formula & symmetry & system & functional & result & lab value \\
\hline
orthorhombic strontium indium sulfide SrIn$_2$S$_4$ & Fddd, no. 70 & - & DFT-r2SCAN & density 4.02 g/cc; energy relative to competing phases -41 meV/atom; cohesive energy 3.92 eV atom⁻¹ & - \\
orthorhombic strontium tin sulfide Sr$_2$SnS$_4$ & Ama2, no. 40 & - & DFT-r2SCAN & E$_f$ -1.63 eV atom⁻¹ & - \\
tetragonal Bi$_2$GaO$_4$Br & P4/nbm, no. 125 & - & r2SCAN+rVV10 & magnetization M 0.00 μB per atom & - \\
orthorhombic HfOsAl intermetallic & Pnma, no. 62 & - & DFT-r2SCAN & average volume per atom 17.0 Å3/atom & - \\
orthorhombic lithium phosphide Li$_3$P$_7$ & P2$_1$2$_1$2$_1$, no. 19 & - & a learned potential, on a structure that the potential relaxed and DFT didn't & volume after relaxation with a machine-learning interatomic potential instead of DFT 18.98 Å3/atom; formation energy from a machine-learning potential on its own relaxed structure without DFT relaxation -0.413 eV atom⁻¹; ML-potential decomposition energy (negative if stable, structure relaxed by the potential and not by DFT) 7 meV/atom & - \\
beta-Cu2HgI4 & I-42m & - & r2SCAN+rVV10 & average volume per atom 32.1 Å3/atom & volume 32.45 Å³/atom (diffraction) \\
hexagonal barium nickel phosphide BaNiP & P6$_3$/mmc, no. 194 & - & DFT-r2SCAN & average volume per atom 22.0 Å3/atom & - \\
hexagonal Ti$_5$Nb intermetallic & P$\bar{6}$2m, no. 189 & - & DFT-r2SCAN & magnetization M 0.00 μB per atom & - \\
La2Ti3O9 & P4/mmm & - & DFT-r2SCAN & first-step silicon uptake by weight of starting material 3.5 % & - \\
CrGeF7 & Imma & - & r2SCAN+U+rVV10 & magnetization M 0.00 μB per atom & - \\
tetragonal NbNi$_2$ intermetallic & I4/mmm, no. 139 & - & DFT-r2SCAN & average volume per atom 13.0 Å3/atom & - \\
LiSbSe2 & P-3m1 & - & DFT-r2SCAN & calculated bandgap energy 0.86 eV & - \\
orthorhombic beryllium scandium gallium sulfide BeScGaS$_4$ & Pnma, no. 62 & - & r2SCANh & calculated bandgap energy 2.43 eV & - \\
rhombohedral cesium lanthanum zinc telluride CsLaZn$_3$Te$_5$ & R3m, no. 160 & - & DFT-r2SCAN & average volume per atom 34.3 Å3/atom & - \\
RuVO4 & Cc & double counting: following, kelvin: 600 & PBEsol+DMFT at 600 K, paramagnetic & DMFT gap in the paramagnetic phase 0.0 eV; effective mass enhancement from dynamical mean-field theory 1.7; Sommerfeld coefficient γ per formula unit from DMFT 15.1 mJ/(mol K²); DMFT long-time local moment along one axis in the paramagnetic state, maximum over sites 0.5 μB; largest unscreened (instantaneous) local moment along one axis within DMFT 1.50 μB & - \\
tetragonal potassium magnesium hydride K$_2$MgH$_4$ & I4/mmm, no. 139 & - & DFT-HSE06 & calculated bandgap energy 4.51 eV & - \\
KIn3S4 & R-3m & - & r2SCAN+rVV10 & average volume per atom 23.4 Å3/atom & - \\
rhombohedral potassium bismuth scandium telluride K$_2$BiScTe$_4$ & R$\bar{3}$m, no. 166 & - & DFT-HSE06 & E$_f$ -1.06 eV atom⁻¹ & - \\
rhombohedral cesium rubidium selenide CsRbSe & R$\bar{3}$m, no. 166 & - & r2SCAN+rVV10 & magnetization M 0.00 μB per atom & - \\
α-quartz GeO$_2$ & P3$_1$21, no. 152 & - & DFT-PBE & magnetization M 0.00 μB per atom & - \\
rhombohedral Ca$_2$AsCl & R$\bar{3}$m, no. 166 & - & DFT-HSE06 & calculated bandgap energy 2.13 eV & - \\
orthorhombic NdCoGa intermetallic & Pnma, no. 62 & - & DFT-PBE & density 7.94 g/cc; energy relative to competing phases 0 meV/atom; density of states at the Fermi level 0.71 per eV per atom & - \\
AgGdS2 & R-3m & - & DFT-PBE & magnetization M 0.00 μB per atom & - \\
orthorhombic calcium lutetium iridium boride CaLuIr$_4$B$_4$ & F222, no. 22 & - & DFT-r2SCAN & density 11.79 g/cc; energy relative to competing phases 9 meV/atom; cohesive energy 6.74 eV atom⁻¹; density of states at the Fermi level 0.34 per eV per atom & - \\